rev-vdW-DF2 predicts that ReS4W in P-6m2 has a formation energy per atom of -0.7 eV atom⁻¹. optB88-vdW gives table salt (NaCl) in P63/mmc (remark: doubtful: it includes the strain energy of another functional's geometry) a formation energy per atom of -2.0 eV atom⁻¹. When NaCl (Fm-3m) is measured, the formation enthalpy is -411 kJ/mol (298 K, bomb calorimetry). PW91 predicts that LaMg2O6Ta in R-3 has a formation energy per atom of -3.1 eV atom⁻¹. DFT-r2SCAN predicts that AlN6Sc4Y in Cm has a formation energy per atom of -1.9 eV atom⁻¹. vdW-DF2 predicts that Au10CaHf in P6/mmm (remark: doubtful: it includes the strain energy of another functional's geometry) has a formation energy per atom of 0.1 eV atom⁻¹. revTPSS gives lead ferrotantalate (Pb2FeTaO6) in Fm-3m (ferromagnetic configuration) (remark: doubtful: it includes the strain energy of another functional's geometry) a formation energy per atom of -1.8 eV atom⁻¹. SevenNet-0 (machine-learned potential) predicts that Ga7N2P3As2 in Cm has a formation energy per atom of -0.2 eV atom⁻¹. MS2 gives AgBa3N in P63/mmc (remark: doubtful: it includes the strain energy of another functional's geometry) a formation energy per atom of -0.3 eV atom⁻¹. DFT-PBE gives Ge2PbSnTe5 in P3m1 (remark: doubtful: it includes the strain energy of another functional's geometry) a formation energy per atom of -0.1 eV atom⁻¹. DFT-PBEsol predicts that HfLu4O4Se4 in C2/m (remark: doubtful: it includes the strain energy of another functional's geometry) has a formation energy per atom of -2.8 eV atom⁻¹. DFT (LDA) gives Al3BiO6 in R3 a formation energy per atom of -2.7 eV atom⁻¹. DFT-r2SCAN predicts that D019 trititanium aluminide has a formation energy per atom of -0.3 eV atom⁻¹. Experimentally, Ti3Al (P63/mmc) has a formation enthalpy of -96 kJ/mol. DFT-r2SCAN gives MoN2Ti3 in C222 (remark: doubtful: it includes the strain energy of another functional's geometry) a formation energy per atom of -1.2 eV atom⁻¹. DFT-PBEsol predicts that CaCo2TiO6 in R32 has a formation energy per atom of -1.9 eV atom⁻¹. DFT-PBE predicts that AlBi2LuO6 in P4/mmm (remark: doubtful: it includes the strain energy of another functional's geometry) has a formation energy per atom of -1.8 eV atom⁻¹. DFT-PBE predicts that ordered Mg0.5Zn0.5GeO2 in P3m1 has a formation energy per atom of -1.4 eV atom⁻¹.